## Hf3WN4 (space group Cmmm, #65)
HISS results
mean atomic volume: 11.1 Å^3/atom

## Ge3PO4F3 (space group P1, #1)
DFT (PBEsol) results
Debye temperature from elastic constants: 192.8 K

## Zr2SSe2Te (space group P3m1, #156)
rVV10 results
K_0: 34 GPa

## ordered Sn0.5Si0.5O2 (space group P2221, #17)
r2SCAN meta-GGA results
enthalpy of formation: -2.21 eV atom⁻¹

## KPbSb (space group P63mc)
DFT (PBEsol) results
mean atomic volume: 37.3 Å^3/atom

## Heusler YPd2In
HSE06 hybrid DFT results
mean atomic volume: 19.4 Å^3/atom

## In2ScAlAs4 (space group R3m)
PET-OMAD-S (machine-learned potential) results
remark: without LO-TO splitting
highest phonon wavenumber at q = 0 (without LO–TO splitting): 350 cm⁻¹

## Ca2Ga2Se5 (space group P-3m1, #164)
GW (G0W0 from r2SCAN) results
theoretical E_gap: 1.39 eV

## BaMg2AuZn (space group I4mm, #107)
HISS results
density of states within about 0.2 eV of the Fermi energy: 0.598 states/eV per atom

## Ga5AlP3N3 (space group P3m1)
r2SCAN+D3(BJ) results
mean atomic volume: 15.4 Å^3/atom

## AgGaSnSe4 (space group I-4, #82)
WC results
enthalpy of formation: -0.38 eV atom⁻¹

## Mn3PtN antiperovskite
BEEF-vdW results
remark: not the ground state
density of states within about 0.2 eV of the Fermi energy: 0.829 states/eV per atom
DOS spin polarization near E_F: 13.54 %
largest on-site spin moment: 3.238 Bohr magnetons

## GaB2P2Sb (space group P3m1), at 10 GPa
r2SCAN meta-GGA results
mean atomic volume: 15.4 Å^3/atom

## orthorhombic lanthanum scandate
DFT (PBEsol) results
highest Γ-point phonon frequency of the simulation cell: 660.2 cm⁻¹

## Hf3Sn2S5Se5 (space group P3m1)
r2SCAN+D3(BJ) results
directional harmonic mean hole mass ⟨1/m_h*⟩⁻¹: 0.290 mₑ

## Ga2Se2Te (space group I41md, #109), -1% uniaxial strain along [001]
r2SCAN meta-GGA results
mean atomic volume: 29.0 Å^3/atom
measured: unstrained Ga2Se2Te (I41md): volume = 28.26 Å³/atom (diffraction)

## NaCl-type indium monoselenide
r2SCAN+D3(BJ) results
density of states within about 0.2 eV of the Fermi energy: 0.479 states/eV per atom
average v_F: 8.468 10⁵ m/s

## MgIn2ZrN4 (space group I-42m, #121)
PET-OMat-S (machine-learned potential) results
K_0: 120 GPa

## AlInS2Se (space group Cc, #9)
r2SCAN meta-GGA results
CBM effective mass: 0.32 mₑ

## ScInAl2N4 (space group C2/m, #12), +2% biaxial strain in the (001) plane
HSE06 hybrid DFT results
theoretical minimum direct energy gap: 3.196 eV

## ordered In0.6Ga0.4N (space group R3m, #160)
r2SCAN meta-GGA results
wavenumber of the lowest-lying optical phonon at the Brillouin zone centre (negative if imaginary): 55.45 cm⁻¹

## TaNb3AsBi3 (space group Pmm2), +2.4% uniaxial strain along [010]
MACE-MPA-0 (machine-learned potential) results
remark: without LO-TO splitting
highest phonon wavenumber at q = 0 (without LO–TO splitting): 199 cm⁻¹

## MgZn3Se3Te (space group Amm2, #38)
r2SCAN meta-GGA results
a-axis lattice constant: 4.137 Å
lattice constant b: 8.283 Å
c: 11.71 Å
theoretical density: 4.843 g/cm³
average nearest-neighbour interatomic distance: 2.487 Å
mean bond length at the Se site for 4-fold coordination: 2.507 Å

## CsRb2InBr4 (space group P2/m, #10)
PET-OMat-S (machine-learned potential) results
enthalpy of formation: -1.60 eV atom⁻¹

## LaInAl2N4 (space group I-4)
r2SCAN meta-GGA results
remark: doubtful
directional harmonic mean hole mass ⟨1/m_h*⟩⁻¹: 1.458 mₑ

## AlN (space group Fm-3m)
PET-OMAD-S (machine-learned potential) results
Hill shear modulus: 222.2 GPa
E_VRH: 515.2 GPa
C11: 441.1 GPa
C12: 157.6 GPa
C44: 300.2 GPa
Poisson's ratio (Voigt–Reuss–Hill average): 0.159
measured: AlN (P63mc): shear modulus = 130 GPa, Poisson's ratio = 0.24 (ceramic, 298 K, hot-pressed); AlN (hexagonal, P63mc): Young's modulus = 350 GPa (ceramic, approximate)

## Mn2CoGa (space group F-43m)
r2SCAN meta-GGA results
remark: doubtful: the run may have ended in a false, metastable or unconverged electronic or spin state
a-axis lattice constant: 5.893 Å
theoretical density: 7.741 g/cm³
average nearest-neighbour interatomic distance: 2.552 Å
measured: a = 5.862 Å (polycrystal, powder XRD)

## Cd5SSe3Te (space group I4mm, #107)
PET-OMAD-S (machine-learned potential) results
mean atomic volume: 22.9 Å^3/atom

## ZrWIr6 (space group P4/mmm, #123), on the lattice of TaWIr6
mBEEF results
theoretical E_gap: 0.00 eV

## LiGeNO (space group Pmmn, #59)
DFT-LDA results
remark: doubtful
directional harmonic mean hole mass ⟨1/m_h*⟩⁻¹: 0.770 mₑ

## CsKLi2ZrTe4 (space group P2, #3)
r2SCAN+SOC results
directional harmonic mean hole mass ⟨1/m_h*⟩⁻¹: 0.768 mₑ

## BaFCl (space group P-6m2)
r2SCAN-L results
theoretical E_gap: 5.18 eV